Calculated properties

tetragonal AlO4Ta (space group I41md) was studied in HSE06@PBE, where its calculated energy gap equals 4.57 eV.
A sheet of Ga8Se5Te2S was studied in DFT-r2SCAN, where its calculated energy gap equals 2.22 eV.
Sc2TaNbO8 (space group P2) was studied in DFT-PBEsol, where its calculated energy gap equals 3.69 eV.
hexagonal Al3As3MgMn6 (space group P-6m2) was studied in DFT-PBE, where its calculated energy gap equals 0.00 eV.
Within DFT-r2SCAN, ClK is found to have a calculated energy gap of 5.89 eV. When it is measured, the band gap is 8.7 eV.
trigonal In2N3Y (space group P-3m1) was studied in DFT-PBE, where its calculated energy gap equals 0.73 eV.
the monoclinic ordered Ga0.5Al0.5As (010) surface (space group Cm) (film 10.1 angstroms in thickness) was studied in MS2, where its calculated energy gap equals 0.96 eV.
Within DFT-PBEsol, the (010) surface of MnFe2Co2 (space group Imm2) (3.5 Å film) is found to have a calculated energy gap of 0.00 eV.
Within HSE06+D3(BJ), MgGeP2 (space group I-42d) is found to have a calculated energy gap of 2.08 eV. Experimentally, MgGeP2 (sphalerite, F-43m) has a band gap of 2.0 eV.
zinc-blende ZnSe (space group F-43m) was studied in WC, where its calculated energy gap equals 1.00 eV. When it is measured, the band gap is 2.58 eV (298 K, direct).
the trigonal ordered In0.25Ga0.25Al0.5N (11-20) surface (space group P3m1) (film 4.8 angstroms in thickness) was studied in HSE06@PBE, where its calculated energy gap equals 2.20 eV.
Within DFT-PBEsol, the (100) surface of PtNi4 (space group C2/m) (3.6 Å film) is found to have a calculated energy gap of 0.00 eV.
the L10 NiPd (110) surface (film 7.5 angstroms in thickness) was studied in DFT-r2SCAN, where its calculated energy gap equals 0.00 eV.
Within DFT-PBEsol, a (100) slab of Ga3Ta (~10 Å thick, outermost Ga replaced by Cd) is found to have a calculated energy gap of 0.00 eV.
the orthorhombic CoFe2 (010) surface (space group Fmmm) (film 9.9 angstroms in thickness) was studied in DFT-PBEsol, where its calculated energy gap equals 0.00 eV.
Within PBE0@PBE, orthorhombic CdS3Zn2 (space group Cmc21) is found to have a calculated energy gap of 3.64 eV.
the monoclinic GeN4Si2 (010) surface (space group P21/m) (film 5.9 angstroms in thickness) was studied in PBE0@PBE, where its calculated energy gap equals 3.63 eV.
A sheet of SnGePI (space group Pmn21) (1 layer) was studied in DFT (LDA), where its calculated energy gap equals 1.04 eV.
Within DFT-PBE, the orthorhombic Al3CoNi2 (010) surface (space group Cmmm) (film 6.1 angstroms in thickness) is found to have a calculated energy gap of 0.00 eV.
monoclinic Cu2PdSn (space group P21/m) was studied in DFT-r2SCAN, where its calculated energy gap equals 0.00 eV.
Within PBE0@PBE, the (010) surface of Zn2SSe (space group Cm) (5.8 Å film) is found to have a calculated energy gap of 4.30 eV.
Within DFT (LDA), monoclinic SSeZr (space group Cm) is found to have a calculated energy gap of 0.46 eV. Measurements on SSeZr (alloy, P-3m1) find a band gap of 1.32 eV (optical absorption).
Within HSE06@PBE, the rhombohedral LiNbS3 (11-20) surface (space group R-3) (film 6.1 angstroms in thickness) is found to have a calculated energy gap of 2.05 eV.
Within DFT-HSE06, the marcasite-type P2Ru (100) surface (space group Pnnm) (film 5.1 angstroms in thickness) is found to have a calculated energy gap of 0.00 eV. In experiments on bulk P2Ru (Pnnm), the optical gap is 0.8 eV (single crystal, 298 K, contains 0.85 wt% Sn from flux, optical absorption edge).
ZrSi2GeO8 (space group P2/m) was studied in PBE0@PBE, where its calculated energy gap equals 4.22 eV.
The (11-20) surface of YCuTe2 (space group P3m1) (4.3 Å film) was studied in DFT (LDA), where its calculated energy gap equals 1.49 eV. As measured, bulk YCuTe2 (low-temperature trigonal, P-3m1) has a band gap of 0.6 eV (ceramic).
A two-dimensional (2D) nanosheet of rhombohedral AsSe3Sn (space group R-3) (number of layers: 2) was studied in HSE06@PBE, where its calculated energy gap equals 0.80 eV.
trigonal ordered Mg0.25Zn0.75S (space group P3m1) was studied in DFT-PBEsol, where its calculated energy gap equals 2.25 eV. Measurements on Mg0.25Zn0.75S (alloy, P63mc) find a band gap of 3.95 eV (film, 300 K, optical transmission).
Within DFT-HSE06, a two-dimensional (2D) nanosheet of hexagonal InS (space group P63/mmc) (number of layers: 3) is found to have a calculated energy gap of 2.07 eV. In the lab, bulk InS (orthorhombic, Pnnm) shows a band gap of 2.07 eV (4.2 K).
the tetragonal ordered WGe0.5Si1.5 (110) surface (space group P4mm) (film 6.9 angstroms in thickness) was studied in DFT-PBE, where its calculated energy gap equals 0.00 eV.
the orthorhombic ordered In0.4Al0.6P (100) surface (space group Imm2) (film 8.0 angstroms in thickness) was studied in DFT-PBE, where its calculated energy gap equals 1.52 eV.
Within HSE06+D3(BJ), the (110) surface of chalcopyrite CuGaSe2 (space group I-42d) (3.9 Å film) is found to have a calculated energy gap of 2.90 eV. When bulk CuGaSe2 (chalcopyrite, I-42d) is measured, the band gap is 1.68 eV.